Calculated properties

DFT (r2SCAN) predicts that T-lanthanum cuprate (I4/mmm, tetragonal) (uniaxial strain ∥ [001]: +2%) has a lattice constant a of 3.762 Å, a lattice constant c of 13.43 Å, a density of 7.083 g/cm³, a mean distance to the nearest neighbour of 2.154 Å, a shortest distance from La to its first shell of neighbours of 2.359 Å and a longest distance from La to its first shell of neighbours of 2.359 Å. When unstrained La2CuO4 (Cmce) is measured, the density is 7.03 g/cm³ (single crystal, annealed in N2). When unstrained La2CuO4 (tetragonal, I4/mmm) is measured, a = 3.814, c = 13.15 Å (tetragonal approximation of orthorhombic structure).

PET-OMat-S (machine-learned potential) gives monoclinic ordered IrGe$_{0.25}$Si$_{0.75}$ (Pm, monoclinic) a lowest optical phonon at the zone centre (negative if imaginary) of 83.64 cm⁻¹.

PET-OMat-S (machine-learned potential) gives triclinic ordered Sb$_{0.5}$P$_{1.5}$Ga$_{0.75}$Al$_{0.25}$ (P1, triclinic) a bulk modulus of 56 GPa.

DFT (PBEsol) predicts that orthorhombic titanium tungsten silicide (TiWSi$_4$) (Amm2, orthorhombic) (remark: doubtful: it includes the strain energy of another functional's geometry) has an energy of formation of -0.3 eV/atom.

SevenNet-l3i5 (machine-learned potential) predicts that AlVSi2S2 (P4mm) has a volume of 15 Å³/atom.

DFT (PBEsol) gives ScTiN2 (Pmmn) (+2% uniaxial strain along [010]) a density of states within about 0.2 eV of the Fermi level of 0.311 states/eV per atom.

MACE-MPA-0 (machine-learned potential) predicts that orthorhombic ordered In$_{0.5}$Ga$_{0.5}$Se$_{0.25}$Te$_{0.75}$ (Fmm2, orthorhombic) has a volume of 31 Å³/atom.

DFT (PBEsol) gives trigonal lithium silver hydride (LiAg$_2$H$_6$) (P321, trigonal) (+1.5% isotropic strain within the (10$\bar{1}$0) plane) a volume of 9 Å³/atom.

WC predicts that rutile titanium dioxide (P4$_2$/mnm, tetragonal) (applied [110]–[001] shear of +5.4%) has a calculated band gap of 1.8 eV. When unstrained TiO2 (rutile, P42/mnm) is measured, the band gap is 3.0 eV.

PET-MAD-S 1.6 (machine-learned potential) predicts that monoclinic ordered TiVSi$_{1.5}$Ge$_{0.5}$ (Pm, monoclinic) has a bulk modulus of 150 GPa.

DFT (r2SCAN) predicts that rhombohedral PbHgSTe (R3m, rhombohedral) has a calculated band gap of 0.0 eV.

DFT (PBE) predicts that rhombohedral ordered Ga$_{0.75}$Al$_{0.25}$P (R3m, rhombohedral) (-1.2% isotropic strain within the (0001) plane) has a calculated band gap of 1.4 eV.

DFT (PBE) predicts that an ultrathin sheet of HfTeS$_2$ has a lattice constant a of 3.764 Å, a lattice constant b of 5.119 Å, a mean distance to the nearest neighbour of 2.583 Å and a height between the outermost atoms of 6.676 Å.

HSE06@PBE predicts that monoclinic BaPI (Cc, monoclinic) (-1.2% isotropic strain within the (100) plane) has a calculated band gap of 0.8 eV.

rSCAN predicts that Fe6CoPdNi2 (P4mm) has a density of states within about 0.2 eV of the Fermi level of 0.654 states/eV per atom, a spin polarisation near the Fermi level of -63.64 % and a largest spin moment on one atom of 3.057 μB.

MACE-MPA-0 (machine-learned potential) predicts that Pt2GeSi (Pmc21) has a volume of 16 Å³/atom.

DFT (r2SCAN) gives monoclinic NiCu$_5$ intermetallic (C2/m, monoclinic) a density of states within about 0.2 eV of the Fermi level of 0.396 states/eV per atom.

rev-vdW-DF2 predicts that tetragonal ordered FeS$_{0.5}$Se$_{0.5}$ (P4/nmm, tetragonal) (remark: doubtful) has a volume of 17 Å³/atom.

r²SCAN+rVV10 predicts that hcp silver has a density of states within about 0.2 eV of the Fermi level of 0.274 states/eV per atom.

SevenNet-l3i5 (machine-learned potential) predicts that SnPbHf2O6 (Amm2) has a lowest optical phonon at the zone centre (negative if imaginary) of -103.8 cm⁻¹.

vdW-DF-cx predicts that beta-tin (I4$_1$/amd, tetragonal) (remark: without LO-TO splitting) has a top optical phonon of 131 cm-1. In the lab, it shows a highest zone-centre phonon of 125.1 cm⁻¹ (beta-Sn, body-centred tetragonal, 300 K, Raman scattering).

DFT (PBEsol) gives tetragonal tantalum digermanide (I4/mmm, tetragonal) (pressurized to 9 GPa) a lattice constant a of 2.759 Å, a lattice constant c of 12.85 Å, a density of 11.08 g/cm³, a mean distance to the nearest neighbour of 2.759 Å and a mean distance from the Ge site to its 12 nearest neighbours of 2.879 Å. Measurements on TaGe2 (CrSi2 type, P6222) at ambient pressure find a density of 11.392 g/cm³ (X-ray density).

PBE+D3(BJ) predicts that CdI2-type magnesium chloride has a calculated smallest direct gap of 5.548 eV. Measurements on MgCl2 (R-3m) find a band gap of 9.2 eV.

DFT (PBEsol) gives ScIn2BN4 (P3m1) a density of 5.489 g/cm³, a mean distance to the nearest neighbour of 1.920 Å, a lattice constant a of 3.335 Å, a lattice constant c of 10.72 Å and a mean distance from the B site to its 4 nearest neighbours of 1.860 Å.